Computed values

Within r2SCAN+rVV10, Tl2TeS3 (Pnma) is found to have a volume per atom of 27.2 Å^3/atom. When it is measured, the volume is 27.41 Å³/atom (293 K, diffraction).

Within r2SCAN, against HSE06's band edges, the point defect Fe(i) in rhombohedral Zn2Ga2O5 (R3m) is found to have an energy separation between the deepest defect level and the nearest band edge of 1.33 eV.

rhombohedral Fe5Co2 (R-3m) was studied in OFR2, where its volume per atom equals 11.2 Å^3/atom.

A (031)-oriented surface of orthorhombic TiNbOs (Cmcm) was studied in DFT (r2SCAN), where its surface energy σ equals 3.02 J/m^2.

cubic Eu2RuH6 (Fm-3m) was studied in DFT (r2SCAN), where its magnetization M equals 1.56 Bohr magnetons per atom.

orthorhombic LaCeNiPt (Amm2) was studied in DFT (r2SCAN) (remark: the magnetic order is undecided), where its site magnetic moment (max.) equals 0.93 μ_B, its Js equals 0.14 T, its absolute value of the spin polarization at EF equals 39 % and its lowest energy among non-FM spin configurations, referenced to FM equals 3 meV per magnetic atom.

Within DFT (r2SCAN), monoclinic LiTc3As2 (C2/m) is found to have a mass density of 7.69 g/cm^3, an energy above the convex hull of competing phases of 6 meV atom⁻¹, a cohesive energy of 4.69 eV/atom and an electronic density of states at the Fermi level N(EF) of 0.47 per eV per atom.

The (010) surface of LaC2IO6 (C2/c) was studied in r2SCAN+rVV10, where its surface energy σ equals 0.42 J/m^2.

rock-salt lanthanum monoselenide (Fm-3m) was studied in r2SCAN+rVV10, where its mass density equals 6.44 g/cm^3, its energy above the convex hull of competing phases equals -128 meV atom⁻¹, its cohesive energy equals 5.74 eV/atom and its electronic density of states at the Fermi level N(EF) equals 0.62 per eV per atom. Measurements on LaSe (Fm-3m) find a cohesive energy of 1062 kJ/mol (extrapolated to 0 K from high temperature, Knudsen effusion mass spectrometry).

Within DFT (r2SCAN), orthorhombic Ca3AlAs3 (Pnma) is found to have a shear elastic modulus of 33 GPa and an elastic modulus (E) of 81 GPa.

Within DFT (r2SCAN), triclinic La36W5MoO72 (P-1) is found to have a magnetization M of 0.00 Bohr magnetons per atom.

Within r2SCAN+U, triclinic Li6Ni9(PO4)8 (P-1) is found to have a volume per atom of 10.0 Å^3/atom.

Within hybrid DFT (HSE06), TlAgO2 (R-3m) is found to have a formation energy per atom of -0.41 eV/atom.

Within r2SCAN+D4, rhombohedral Sb10Se3 (R-3m) is found to have a formation energy per atom of -0.09 eV/atom.

Within r2SCAN+rVV10, monoclinic Ca3CuAg (P2_1/m) is found to have a formation energy per atom of -0.15 eV/atom.

Within the study of doping limits (r2SCAN, against HSE06's band edges), monoclinic Sr5CaO6 (C2/m) is found to have an n-type doping limit below the CBM of -0.14 eV and a p-type doping limit above the VBM of 0.24 eV.

Within r2SCANh, rhombohedral ordered Hf0.0625Ti0.9375S2 (R-3m) is found to have a formation energy per atom of -1.54 eV/atom.

Within the study of a defect in HSE06 (with r2SCAN's lattice and size correction), Cr on Al's site in Al2BiAs (I-42d) is found to have a HSE06 donor ionization energy of 1.33 eV, an acceptor transition level of the defect above the valence band maximum (HSE06) of 0.58 eV and a HSE06 energy separation between the deepest defect level and the nearest band edge of 0.58 eV.

A dilute Fe solute in monoclinic Co2Ir (Cm) was studied in DFT (r2SCAN), where its Fe solution energy E_sol equals -0.11 eV, its dissolution energy of iron at saturation equals 0.45 eV and its lattice volume change per dissolved iron atom equals 1.1 Å^3.

ThFe4Co (P-6m2) was studied in DFT (r2SCAN), where its volume per atom equals 15.2 Å^3/atom.

Within r2SCAN+U, orthorhombic CaFe2O(AsO4)2 (Pnma) is found to have a volume per atom of 12.8 Å^3/atom.

A (10-1)-oriented surface of monoclinic ordered NbIrGe0.5Si0.5 (P2_1/c) was studied in DFT (r2SCAN), where its surface energy σ equals 2.19 J/m^2.

tetragonal ScHf4N4 (I4/m) (face: (0 0 1), rich: N) was studied in DFT (r2SCAN), where its surface energy of the most stable (001) termination in the N-rich limit equals 1.65 J/m^2 and its (001) work function (most stable termination, N-rich limit) equals 2.54 eV.

Within hybrid DFT (HSE06), monoclinic Ca2BN (C2/m) is found to have a calculated band gap of 0.00 eV.

The (20-1) surface of CaV2O6 (C2/m) was studied in DFT (r2SCAN) (remark: on (20−1), nearest to O), where its r²SCAN barrier height ΔE‡ for dissociating adsorbed H2 equals 1.96 eV, its DFT-r2SCAN reaction barrier for H2 dissociation starting from the free molecule and clean surface equals 1.839 eV, its adsorption energy ΔE_ads of H2 dissociated into neighboring fragments, calculated with r2SCAN equals 0.44 eV and its transition-state (TS) energy for H2 splitting at the r2SCAN level equals 1.84 eV.

monoclinic NbTeSe (P2_1/m) was studied in r2SCAN+D4, where its magnetization M equals 0.00 Bohr magnetons per atom.

tetragonal Mg4AuHg3 (P4/mmm) was studied in DFT (r2SCAN), where its formation energy per atom equals -0.32 eV/atom.

cubic ordered Ge0.125Si0.875 (I2_13) was studied in the study of doping limits (r2SCAN, against HSE06's band edges), where its p-type doping limit above the VBM equals -1.40 eV and its n-type doping limit below the CBM equals -1.10 eV.

tetragonal Nd2Pd5Ge2 (P4/mmm) was studied in DFT (r2SCAN), where its mass density equals 9.61 g/cm^3, its energy above the convex hull of competing phases equals 21 meV atom⁻¹ and its electronic density of states at the Fermi level N(EF) equals 0.36 per eV per atom.

KYSiS4 (P21) was studied in DFT (r2SCAN), where its magnetization M equals 0.00 Bohr magnetons per atom.

InGeO3 (P-31m) was studied in hybrid DFT (HSE06), where its calculated band gap equals 2.80 eV.

Within hybrid DFT (HSE06), monoclinic CaBiMg28Cr2O32 (Cm) is found to have a formation energy per atom of -2.56 eV/atom.